Ti2TaO6 [No. 113] | r²SCAN+U | largest atomic moment 0.66 μB | magnetisation 0.12 T | lead of parallel spins over the best other order 79 meV per magnetic atom
GdMo5O8 [No. 14] | r²SCAN+U | computed least direct gap 1.61 eV
TiV2O6 [No. 60] | r²SCAN+U | density 4.55 g/cm³ | energy above competing phases 18 meV/atom
LaNb3Ga2B4 [No. 15] | DFT-r2SCAN | volume 14.8 Å³ per atom
ScInSb2 [No. 6] | r²SCAN+rVV10 | net moment 0.00 μB per atom
Ba2NiAlN3 [C2/m] | DFT-r2SCAN | energy of formation -0.64 eV per atom
CoNi2P2 [R-3m] | r²SCAN+rVV10 | volume 12.1 Å³ per atom
Mg6Bi3Sb [No. 148] | DFT-HSE06 | computed band gap 0.93 eV
LaNi2Rh5B2 [Cmmm], double counting: fixed, bands: r2scan, kelvin: 600 | r²SCAN+DMFT at 600 K with a fixed double counting, paramagnetic | paramagnet's gap by DMFT 0.0 eV
Ba4Mo2ReO12 [No. 166] | DFT-r2SCAN | volume 13.9 Å³ per atom
Al4SiC4 [No. 62] | DFT-r2SCAN | volume 11.2 Å³ per atom [experimental value: Al4SiC4 (P63mc): volume = 11.20 Å³/atom (298 K, diffraction)]
VSiO3 [C2/c], (110) surface | r²SCAN+U | surface energy 1.33 J/m²
MnCoNi5Al3 [No. 160] | DFT-r2SCAN | volume 11.6 Å³ per atom
PtSc2S4 [C2/c] | r²SCAN+rVV10 | volume 20.0 Å³ per atom
ZnMn2SiS5 [No. 31] | r²SCAN+rVV10 | energy of formation -0.92 eV per atom
CaTm3Mn4C4 [P-4m2] | DFT-r2SCAN (remark: 4f moments left out) | net moment 0.00 μB per atom
MgB12H9 [No. 5] | DFT-r2SCAN | volume 11.9 Å³ per atom
InAsSe3 [No. 186] | r²SCAN+rVV10 | density 5.34 g/cm³ | energy above competing phases 77 meV/atom | cohesive energy 3.09 eV/atom
Be7C2N2 [I4/mmm] | DFT-r2SCAN | computed band gap 2.64 eV
BeB4C2N2 [No. 62] | DFT-r2SCAN | shear modulus 119 GPa | Young's modulus 290 GPa
PtC [No. 1] | r²SCAN+rVV10 | density 14.08 g/cm³ | energy above competing phases 71 meV/atom | cohesive energy 6.85 eV/atom | states at Fermi level 0.86 per eV per atom
Sr2CdAs2 [Cmc21] | r²SCAN+rVV10 | bulk modulus 45 GPa
CsAg [I41md] | DFT-r2SCAN | energy of formation 0.19 eV per atom
Sr2Si [C2/m], no spin | DFT-r2SCAN | density 3.08 g/cm³ | cohesive energy 3.06 eV/atom | states at Fermi level 0.684 per eV per atom